Calculations on ordered Ge0.375Si0.625 in No. 121 with PBEsol (remark: without LO-TO splitting) yield a top zone-centre optical mode of 471 1/cm.
With HSE06, we obtain for ordered Cd0.25Zn0.75Se0.5Te0.5 in No. 160 (+2.25% uniaxial strain along [11-20], other dimensions held) (remark: without LO-TO splitting) a top zone-centre optical mode of 218 1/cm.
Calculations on ScZrSi2Sb2 in P4mm with HSE06 (remark: without LO-TO splitting) yield a top zone-centre optical mode of 317 1/cm.
Calculations on HfScZnGa in F-43m with r2SCAN (remark: without LO-TO splitting) yield a top zone-centre optical mode of 236 1/cm.
With PBEsol, we obtain for Pt4AlGa3Ge4 in P-43m (+1% uniaxial strain along [001]) (remark: without LO-TO splitting) a top zone-centre optical mode of 276 1/cm.
With PBEsol, we obtain for rock-salt BaTe in Fm-3m (remark: without LO-TO splitting) a top zone-centre optical mode of 96 1/cm.
With rigid-ion Morse (force field), we obtain for ordered Mg0.6Zn0.4O in No. 166 (remark: without LO-TO splitting) a top zone-centre optical mode of 722 1/cm.
Calculations on zinc-blende Si0.5Ge0.5 (+0.75% uniaxial strain along [110]) with PBEsol (remark: without LO-TO splitting) yield a top zone-centre optical mode of 407 1/cm. In experiments on Si0.5Ge0.5 (diamond-type random alloy, Fd-3m), the highest zone-centre phonon is 490 cm⁻¹ (film, 300 K, Raman scattering).